r²SCAN run on Li2AgPb [F-43m] finished: volume per atom = 19 A^3/atom; vs measured: volume 18.61 Å³/atom (diffraction)
PBE run on SnZn3O4 [P3m1] finished: volume per atom = 14 A^3/atom
r²SCAN run on tantalum niobium nitride (Ta2NbN3) [Imm2, orthorhombic], biaxially strained by +1.2% in the (001) plane finished: volume per atom = 12 A^3/atom
PBE run on Ag-Cu-Al compound AgCuAl2 [Pmm2, orthorhombic], uniaxial strain ε = +3% along [001] finished: volume per atom = 16 A^3/atom
WC run on antifluorite Li2Te finished: volume per atom = 23 A^3/atom; vs measured: volume 22.93 Å³/atom (diffraction)
vdW-DF-C09 run on CdSb [Pbca], +1.5% biaxial strain in the (001) plane finished: volume per atom = 29 A^3/atom; vs measured: unstrained CdSb (Pbca): volume 28.46 Å³/atom (diffraction)
SevenNet-l3i5 (machine-learned potential) run on MnP-type FeAs [Pnma, orthorhombic], biaxially strained by +0.75% in the (100) plane finished: volume per atom = 14 A^3/atom; vs measured: unstrained FeAs (Pnma): volume 13.81 Å³/atom (diffraction)
PBEsol run on Li-Cd-Pb compound Li2CdPb [Fm-3m, cubic] finished: volume per atom = 19 A^3/atom; vs measured: volume 18.71 Å³/atom (diffraction)
MACE-MPA-0 (machine-learned potential) run on Pd-Co compound PdCo2 [P-6m2, hexagonal] finished: volume per atom = 13 A^3/atom
PBE run on Ta3W2Ru5 [P2/m], +1% biaxial strain in the (001) plane finished: volume per atom = 16 A^3/atom
PET-OMAD-S (machine-learned potential) run on AgBPb [P6_3/mmc, hexagonal] finished: volume per atom = 19 A^3/atom
GFN1-xTB (tight binding) run on Cu [Fm-3m] finished: volume per atom = 14 A^3/atom; vs measured: volume 11.81 Å³/atom (diffraction)
PBEsol run on Nb-Ru-Cu-Al compound Nb2Ru4CuAl3 [Amm2, orthorhombic] finished: volume per atom = 14 A^3/atom
PET-OMat-S (machine-learned potential) run on ordered Zr0.25Ti0.75Si [Pm, monoclinic], biaxially strained by -2% in the (001) plane finished: volume per atom = 15 A^3/atom
PET-OMat-S (machine-learned potential) run on Ru-Ir compound Ru3Ir5 [Amm2, orthorhombic] finished: volume per atom = 14 A^3/atom
CHGNet 0.3.0 (machine-learned potential) run on Ti-Ni-Al compound TiNi4Al [F-43m, cubic], biaxially strained by -2.4% in the (001) plane finished: volume per atom = 12 A^3/atom